Q: What does r²SCAN give for β-FeB (space group Pnma)?
A: The volume is 8.1 Å³ per atom.
Measurements on it find a volume of 8.23 Å³/atom (300 K, diffraction).

Task: estimate the r²SCAN result for monoclinic B₅CSi (space group #8).
Answer: volume 8.4 Å³ per atom

Task: estimate the r2SCAN+rVV10 result for tetragonal BiInNb₃ (space group #129).
Answer: volume 21.2 Å³ per atom

Task: estimate the r2SCAN+rVV10 result for tetragonal IrO₅Ru (space group #129).
Answer: volume 13.0 Å³ per atom

Q: What does r²SCAN give for CrB-type YCo (space group Cmcm)?
A: The volume is 20.9 Å³ per atom.

Task: estimate the r2SCAN+rVV10 result for BiIrO3 (space group P6322).
Answer: volume 13.9 Å³ per atom

Q: What does r2SCAN+rVV10 give for orthorhombic Al₅BiP₄ (space group #25)?
A: The volume is 21.6 Å³ per atom.

Q: What does r²SCAN give for ScZrFe3Ge (space group P63mc)?
A: The volume is 15.0 Å³ per atom.

Task: estimate the r²SCAN result for monoclinic La₆NV (space group #13).
Answer: volume 31.1 Å³ per atom

Q: What does r²SCAN give for tetragonal HfN₄Zr₂ (space group #122)?
A: The volume is 11.0 Å³ per atom.

Task: estimate the r²SCAN result for hexagonal BFeRe₂ (space group #194).
Answer: volume 12.5 Å³ per atom

Q: What does r²SCAN give for FeB4N4 (space group R-3m)?
A: The volume is 6.7 Å³ per atom.

Task: estimate the r²SCAN result for tetragonal GdI₅RuY₃ (space group #134).
Answer: volume 35.1 Å³ per atom

Q: What does r²SCAN give for tetragonal GeO₄Ti (space group #88)?
A: The volume is 9.5 Å³ per atom.

Q: What does r2SCAN+rVV10 give for YBi2SbTe6 (space group P4/mmm)?
A: The volume is 36.3 Å³ per atom.

Q: What does r²SCAN give for tetragonal Au₄Mn (space group #87)?
A: The volume is 17.1 Å³ per atom.